Computed values

Nb1 Re1 Se1 Te3 (space group P3m1) | DFT (LDA) | near-Fermi-level density of states (DOS, window half-width ≈ 0.2 eV): 0.795 states/eV per atom
Al1 Ga4 N3 Sb2 (space group R3m) | HISS (remark: doubtful) | near-Fermi-level density of states (DOS, window half-width ≈ 0.2 eV): 0.115 states/eV per atom
NiPt (space group R-3m), +1.5% biaxial strain in the (10-10) plane | DFT (r2SCAN) | near-Fermi-level density of states (DOS, window half-width ≈ 0.2 eV): 0.595 states/eV per atom | Fermi velocity averaged over the Fermi surface: 5.564 10⁵ m/s | spin polarization P close to the Fermi level: -39.04 % | largest local magnetic moment (spin contribution): 1.004 μ_B | total energy per atom referenced to zero strain: 6.954 meV/atom | ⟨σ<sub>∥</sub>⟩ (tension positive): 5.372 GPa; vs measured: unstrained Ni0.5Pt0.5 (alloy, Fm-3m): ordered moment 0.28 μB (for Ni, magnetic diffuse neutron scattering)
Ge1 Sc3 Se2 (space group Immm), +1.5% uniaxial deformation along [100] | hybrid DFT (HSE06) | near-Fermi-level density of states (DOS, window half-width ≈ 0.2 eV): 0.255 states/eV per atom | total energy per atom referenced to zero strain: 1.777 meV/atom | tension-positive uniaxial stress: 1.863 GPa
C1 Ge9 (space group R3m) | OFR2 | near-Fermi-level density of states (DOS, window half-width ≈ 0.2 eV): 0.071 states/eV per atom
Cu2 In1 (space group Cmcm) | DFT (LDA) | near-Fermi-level density of states (DOS, window half-width ≈ 0.2 eV): 0.263 states/eV per atom
Cu7Al (space group P-6m2) | WC (remark: doubtful) | near-Fermi-level density of states (DOS, window half-width ≈ 0.2 eV): 0.235 states/eV per atom
Ca2 Cu3 Sb1 (space group R-3m), with the lattice vectors of Ca<sub>2</sub>Pd<sub>3</sub>Sb | DFT (PBEsol) | near-Fermi-level density of states (DOS, window half-width ≈ 0.2 eV): 0.511 states/eV per atom | unscreened plasma energy averaged over polarisation directions: 4.407 eV | in-plane Drude plasma frequency: 3.661 eV | free-carrier plasma energy in the c direction: 5.609 eV | direction-averaged ρλ: 15.05 10⁻¹⁶ Ω m² | ab-plane ρ × λ: 19.60 10⁻¹⁶ Ω m²
Mg2Cu3Sb (space group P-3m1) | DFT (r2SCAN) | near-Fermi-level density of states (DOS, window half-width ≈ 0.2 eV): 0.262 states/eV per atom | unscreened plasma energy averaged over polarisation directions: 6.077 eV | in-plane Drude plasma frequency: 5.532 eV | free-carrier plasma energy in the c direction: 7.041 eV | direction-averaged ρλ: 13.21 10⁻¹⁶ Ω m² | ab-plane ρ × λ: 15.63 10⁻¹⁶ Ω m²
Au2 Ge2 Ti1 Y1 (space group P3m1) | AM05 | near-Fermi-level density of states (DOS, window half-width ≈ 0.2 eV): 0.636 states/eV per atom | largest local magnetic moment (spin contribution): 0.000 μ_B
C3 Hf1 Nb1 Ta1 (space group P3m1) | DFT (PBEsol) | near-Fermi-level density of states (DOS, window half-width ≈ 0.2 eV): 0.291 states/eV per atom | polycrystalline shear modulus in the Voigt-Reuss-Hill approximation: 218.8 GPa | Hill-averaged Young's modulus: 529.2 GPa | elastic stiffness c11: 580.1 GPa | elastic stiffness c12: 141.4 GPa | elastic stiffness c13: 184.9 GPa
Hf1 Ti2 (space group P-62m) | DFT (LDA) | near-Fermi-level density of states (DOS, window half-width ≈ 0.2 eV): 0.995 states/eV per atom
LaNi3Rh2 (space group Cmmm) | DFT (LDA) | near-Fermi-level density of states (DOS, window half-width ≈ 0.2 eV): 1.091 states/eV per atom
Ag2CuAl (space group Imm2), on the lattice of Ag2CuIn | rSCAN | near-Fermi-level density of states (DOS, window half-width ≈ 0.2 eV): 0.298 states/eV per atom | Fermi velocity averaged over the Fermi surface: 11.85 10⁵ m/s
ordered Hf<sub>0.5</sub>Ti<sub>0.5</sub>Al (space group P4/mmm) | r2SCAN-L | near-Fermi-level density of states (DOS, window half-width ≈ 0.2 eV): 0.769 states/eV per atom | Fermi velocity averaged over the Fermi surface: 4.271 10⁵ m/s
Cu2 Fe1 Sn4 (space group I4/mmm) | HSE03 | near-Fermi-level density of states (DOS, window half-width ≈ 0.2 eV): 0.308 states/eV per atom
Cu3 P1 Y1 (space group P4mm) | rSCAN | near-Fermi-level density of states (DOS, window half-width ≈ 0.2 eV): 0.330 states/eV per atom
hexagonal close-packed ruthenium metal, -2% uniaxial deformation along [1-100] | MS2 | near-Fermi-level density of states (DOS, window half-width ≈ 0.2 eV): 0.782 states/eV per atom | Fermi velocity averaged over the Fermi surface: 6.629 10⁵ m/s
Mo5 Nb1 (space group Cmmm), with the lattice vectors of VMo<sub>5</sub> | DFT (PBEsol) | near-Fermi-level density of states (DOS, window half-width ≈ 0.2 eV): 0.515 states/eV per atom | unscreened plasma energy averaged over polarisation directions: 8.075 eV | direction-averaged ρλ: 6.839 10⁻¹⁶ Ω m²
Ge3 Ni2 Ru1 (space group P4/mmm) | AM05 | near-Fermi-level density of states (DOS, window half-width ≈ 0.2 eV): 0.321 states/eV per atom
Ca1 N1 Pt1 Si1 (space group P4/nmm) | DFT (PBEsol) | near-Fermi-level density of states (DOS, window half-width ≈ 0.2 eV): 0.197 states/eV per atom | polycrystalline shear modulus in the Voigt-Reuss-Hill approximation: 61.96 GPa | Hill-averaged Young's modulus: 161.1 GPa | elastic stiffness c11: 188.9 GPa | elastic stiffness c12: 117.8 GPa | elastic stiffness c13: 84.24 GPa
Si2 Ta1 Zr2 (space group P4/mbm) | WC | near-Fermi-level density of states (DOS, window half-width ≈ 0.2 eV): 0.415 states/eV per atom
Ca5 Mg1 (space group P-62m) | WC (remark: doubtful: the average over energy may be far from the value at the Fermi level itself, and can even change the other way) | near-Fermi-level density of states (DOS, window half-width ≈ 0.2 eV): 1.006 states/eV per atom
NbNi2In (space group Fm-3m) | SOGGA | near-Fermi-level density of states (DOS, window half-width ≈ 0.2 eV): 0.638 states/eV per atom | Fermi velocity averaged over the Fermi surface: 3.188 10⁵ m/s
N1 Nb1 Ta1 (space group P4/nmm) | DFT (LDA) | near-Fermi-level density of states (DOS, window half-width ≈ 0.2 eV): 0.540 states/eV per atom | polycrystalline shear modulus in the Voigt-Reuss-Hill approximation: 123.0 GPa | Hill-averaged Young's modulus: 322.7 GPa | elastic stiffness c11: 477.7 GPa | elastic stiffness c12: 198.1 GPa | elastic stiffness c13: 193.9 GPa
SrCuGe (space group P63/mmc) | hybrid DFT (HSE06) | near-Fermi-level density of states (DOS, window half-width ≈ 0.2 eV): 0.466 states/eV per atom
Nb1 Ta1 V1 W1 (space group F-43m) | hybrid DFT (HSE06) | near-Fermi-level density of states (DOS, window half-width ≈ 0.2 eV): 0.971 states/eV per atom | Fermi velocity averaged over the Fermi surface: 5.967 10⁵ m/s
Al3 Au1 Mg3 Si2 (space group P-62m) | rSCAN | near-Fermi-level density of states (DOS, window half-width ≈ 0.2 eV): 0.234 states/eV per atom
Ni5 V1 (space group C2/m) | OFR2 | near-Fermi-level density of states (DOS, window half-width ≈ 0.2 eV): 1.042 states/eV per atom
N3 Ti2 Zr2 (space group C2/m) | DFT (PBEsol) | near-Fermi-level density of states (DOS, window half-width ≈ 0.2 eV): 0.368 states/eV per atom | polycrystalline shear modulus in the Voigt-Reuss-Hill approximation: 118.5 GPa | Hill-averaged Young's modulus: 301.5 GPa | Hill-averaged Poisson ratio: 0.272 | speed of sound (longitudinal, polycrystalline): 7.715 km/s | polycrystalline shear wave velocity: 4.315 km/s
Al1 As1 P4 Sb4 (space group I-4m2) | r2SCAN+rVV10 | near-Fermi-level density of states (DOS, window half-width ≈ 0.2 eV): 0.331 states/eV per atom
Heusler Co<sub>2</sub>FeSi, -1.2% uniaxial deformation along [001] | OFR2 | near-Fermi-level density of states (DOS, window half-width ≈ 0.2 eV): 0.756 states/eV per atom | Fermi velocity averaged over the Fermi surface: 2.947 10⁵ m/s | spin polarization P close to the Fermi level: -56.65 % | largest local magnetic moment (spin contribution): 2.870 μ_B | total energy per atom referenced to zero strain: 0.935 meV/atom | tension-positive uniaxial stress: -2.075 GPa; vs measured: unstrained Co2FeSi (L2_1 full Heusler, Fm-3m): ordered moment 2.6 μB (for Fe, 300 K, XMCD at L2)